{"compound": "trigonal In₃Ga₂BSb₆", "space_group": "P3m1", "system": "biaxial ε_∥ = +2%, (112̄0) plane", "method": "GGA-PBEsol", "atomic volume [Å³ per atom]": 30.3}
{"compound": "blue gold (AuIn₂)", "system": "biaxial ε_∥ = +1.5%, (110) plane", "method": "TM", "atomic volume [Å³ per atom]": 23.4, "measured": "unstrained AuIn2 (Fm-3m): volume = 22.91 Å³/atom (diffraction)"}
{"compound": "orthorhombic InAl₃AsPSb₂", "space_group": "I2₁2₁2₁", "system": "constrained to the InGa₃AsPSb₂ lattice", "method": "evGW0@r2SCAN", "theoretical minimum vertical band gap [eV]": 1.726}
{"compound": "trigonal AgAuNiSn", "space_group": "P3m1", "system": "external pressure of 10 GPa", "method": "DFT-LDA", "theoretical E_gap [eV]": 0.00}
{"compound": "monoclinic GaBr₂I", "space_group": "C2/m", "method": "rev-vdW-DF2", "E_f [eV atom⁻¹]": -0.89}
{"compound": "tetragonal BaNdV₂O₅", "space_group": "P4/mmm", "method": "MACE-MPA-0 (machine-learned potential)", "atomic volume [Å³ per atom]": 14.1}
{"compound": "orthorhombic Nb₅CrMn₆", "space_group": "Immm", "method": "MACE-MPA-0 (machine-learned potential)", "atomic volume [Å³ per atom]": 14.1}
{"compound": "Ba2Ga3Al4Ge", "space_group": "P-4m2", "system": "+1.5% biaxial strain in the (001) plane", "method": "r2SCAN+SOC", "atomic volume [Å³ per atom]": 23.2}
{"compound": "Ba2GaNbO6", "space_group": "Fm-3m", "method": "r²SCAN", "remark": "doubtful", "hole eff. mass (directional harmonic avg.) [m_0]": 1.318}
{"compound": "monoclinic HgBH₅", "space_group": "C2/c", "method": "GGA-PBEsol", "CBM effective mass [m_0]": 0.32}
{"compound": "Mg3Zn4Se7", "space_group": "R3m", "method": "HSE", "theoretical E_gap [eV]": 2.56}
{"compound": "monoclinic Cs₂CaMn₂Te₄", "space_group": "C2/m", "system": "biaxial ε_∥ = +2.4%, (010) plane", "method": "HSE", "theoretical minimum vertical band gap [eV]": 2.776, "largest local magnetic moment (spin contribution) [Bohr magnetons]": 4.443}
{"compound": "monoclinic C₃H₉ClSi", "space_group": "P2₁/m", "system": "external pressure of 1 GPa", "method": "HSE06+D3", "theoretical E_gap [eV]": 7.49}
{"compound": "Sr2LuSbO6", "space_group": "C2/m", "method": "mBJ", "remark": "doubtful", "hole eff. mass (directional harmonic avg.) [m_0]": 1.676}
{"compound": "KCaSbBr2Cl4", "space_group": "C2", "method": "PET-OMat-S (machine-learned potential)", "bulk modulus K [GPa]": 12}
{"compound": "orthorhombic Rb₂PdPtO₄", "space_group": "Amm2", "method": "GGA-PBEsol", "atomic volume [Å³ per atom]": 21.4}
{"compound": "ZrSn2S4Se2", "space_group": "C2/m", "method": "HSE06+D3", "lattice parameter a [Å]": 19.24, "cell length b [Å]": 3.694, "unit cell dimension c [Å]": 6.193, "ρ [g cm⁻³]": 4.641, "average nearest-neighbour interatomic distance [Å]": 2.591, "∠(a, c) of the conventional cell [°]": 91.40}
{"compound": "tetragonal Rb₂HCl", "space_group": "P4/mmm", "method": "GGA-PBEsol", "bulk modulus K [GPa]": 15}
{"compound": "trigonal ZrTi₂Pt₃Si₃", "space_group": "P3m1", "system": "biaxial ε_∥ = +1%, (0001) plane", "method": "HSE", "remark": "doubtful: the result may have an error that comes from the set-up or the analysis", "CBM effective mass [m_0]": 0.73}
{"compound": "orthorhombic IrIn₂", "space_group": "Fddd", "system": "biaxial ε_∥ = -3%, (001) plane", "method": "HSE", "electronic density of states near the Fermi level (within about 0.4 eV) [states/eV per atom]": 0.361, "E(ε) − E(0) [meV/atom]": 29.53, "average in-plane stress (tensile positive) [GPa]": -8.292}
{"compound": "tetragonal Y₂CoCu", "space_group": "P4/mmm", "method": "GGA-PBEsol", "remark": "not the ground state; without LO-TO splitting", "top zone-centre optical mode [cm-1]": 192}
{"compound": "tetragonal CaRuO₄", "space_group": "I4₁/a", "method": "SevenNet-0 (machine-learned potential)", "remark": "not the ground state; without LO-TO splitting", "top zone-centre optical mode [cm-1]": 780}
{"compound": "fcc argon", "space_group": "Fm3̄m", "system": "ε_biax = +1.6% in the (111) plane, all other strains zero", "method": "HSE06+BSE", "lowest direct exciton binding energy [eV]": 2.519, "E_opt (first bright exciton) [eV]": 7.639, "index of refraction at 589 nm (excitons included)": 1.387, "measured": "unstrained Ar (solid, Fm-3m): exciton binding energy = 2.1 eV (single crystal, n=1 Frenkel exciton), refractive index = 1.29 (at 488 nm, 60 K)"}
{"compound": "trigonal CdPtF₆", "space_group": "P3̄1c", "method": "GGA-PBEsol", "remark": "without LO-TO splitting", "top zone-centre optical mode [cm-1]": 625}